{"formula": "ordered HgSe0.125Te0.875", "sg": "P3m1, trigonal", "xc": "PET-OMat-S (machine-learned potential)", "polycrystalline shear modulus in the Voigt-Reuss-Hill approximation [GPa]": 12.54, "Young's modulus E in the Hill approximation [GPa]": 33.27, "elastic modulus C11 [GPa]": 49.72, "elastic modulus C12 [GPa]": 26.37, "elastic modulus C13 [GPa]": 19.82, "elastic modulus C33 [GPa]": 57.14}
{"formula": "Pb2ScTaO6", "sg": "P4/mmm", "xc": "MACE-MPA-0 (machine-learned potential)", "remark": "without LO-TO splitting", "highest phonon wavenumber at q = 0 (without LO–TO splitting) [cm⁻¹]": 734, "experiment": "Pb2ScTaO6 (Fm-3m): highest zone-centre phonon = 823 cm⁻¹ (single crystal, Raman scattering)"}
{"formula": "Al2Ni3PdTi2", "sg": "P-4m2, tetragonal", "xc": "HSE06 hybrid DFT", "enthalpy of formation [eV per atom]": -0.68}
{"formula": "Al2SSeTe", "sg": "Cm", "xc": "GGA-PBEsol", "remark": "doubtful", "ε_s": 9.5}